## ordered AlSeCl0.5Br0.5 [Pmm2, orthorhombic], under -1.2% of biaxial strain in the (001) plane (on the ordered crystal's own axes)
B3LYP results
theoretical widest gap near the Fermi level: 2.349 eV
theoretical gap between filled and empty levels: 2.349 eV

## ordered AlSe0.75S0.25 [P3m1, trigonal], Al-site Cd (site 3 of 4), 1 in 16
SCAN results
theoretical widest gap near the Fermi level: 1.111 eV
theoretical gap between filled and empty levels: 0.000 eV

## AlBNP [P-6m2]
r²SCAN+D3(BJ) results
theoretical widest gap near the Fermi level: 0.275 eV
theoretical gap between filled and empty levels: 0.275 eV

## Cs2PdBr4 (cesium tetrabromopalladate(II)) [P4/mmm, tetragonal], Br-site S, 1 in 16
HSE06@PBE results
remark: doubtful
theoretical widest gap near the Fermi level: 1.544 eV

## PbAlS2F [P4/mmm, tetragonal], F-site O, 25% O
r²SCAN+rVV10 results
theoretical widest gap near the Fermi level: 0.889 eV
theoretical gap between filled and empty levels: 0.000 eV

## tetragonal tungsten trioxide [P4/ncc, tetragonal], W-site vanadium, 25% V
GGA-PBEsol results
theoretical widest gap near the Fermi level: 0.401 eV
theoretical gap between filled and empty levels: 0.000 eV
measured: WO3 (P21/c): band gap 2.8 eV (n-type)

## ordered Sc0.5Al0.5N [P3m1, trigonal], N-site Ge (next to 3 Al and 1 Sc), 1 in 18
r²SCANh results
remark: doubtful
theoretical widest gap near the Fermi level: 1.327 eV

## ordered Sn0.5Si0.5O2 [C2221, orthorhombic], neutral vacancy on the O sublattice (site 2 of 2), 24-atom cell
HSE06@PBE results
theoretical widest gap near the Fermi level: 4.572 eV
theoretical gap between filled and empty levels: 4.572 eV

## ZnO [I4/mmm], neutral O vacancy, under -0.8% of biaxial strain in the (001) plane, 32-atom cell
GGA-PBEsol results
theoretical widest gap near the Fermi level: 1.332 eV
theoretical gap between filled and empty levels: 1.332 eV
measured: undoped ZnO (phase not stated): band gap 3.4 eV (Zn-excess phosphor)

## cubic barium zirconate [Pm-3m, cubic], Zr-site Ni, 1 in 8
PBE+U results
theoretical widest gap near the Fermi level: 1.961 eV
theoretical gap between filled and empty levels: 0.304 eV
measured: undoped BaZrO3 (Pm-3m): band gap 4.97 eV (powder, 295 K, diffuse reflectance)

## cubic boron arsenide [F-43m, cubic]
mBJ results
theoretical widest gap near the Fermi level: 1.763 eV
theoretical gap between filled and empty levels: 1.763 eV
measured: band gap 1.8 eV (approximate value)

## scandium zinc aluminum oxide ScZnAlO4 [R3m, rhombohedral], under -3% of biaxial strain in the (0001) plane (on the ordered crystal's own axes)
AM05 results
theoretical widest gap near the Fermi level: 3.393 eV
theoretical gap between filled and empty levels: 3.393 eV

## MgZn5S6 [P3m1], I substituting for S (site 4 of 6), 1 in 18
r²SCAN results
theoretical widest gap near the Fermi level: 2.346 eV
theoretical gap between filled and empty levels: 0.000 eV

## Si2GeN4 [P21/m, monoclinic], neutral Si antisite on the Ge site, 42-atom cell
PBE0@PBE results
theoretical widest gap near the Fermi level: 5.962 eV
theoretical gap between filled and empty levels: 5.962 eV

## BAl3P2As2 [P3m1, trigonal], B-site Si, 1 in 4
DFT-LDA results
theoretical widest gap near the Fermi level: 0.282 eV
theoretical gap between filled and empty levels: 0.000 eV

## Hf2TiS6 [C2/m], neutral Ti-on-Hf antisite, 27-atom cell
HSE results
theoretical widest gap near the Fermi level: 1.249 eV
theoretical gap between filled and empty levels: 1.249 eV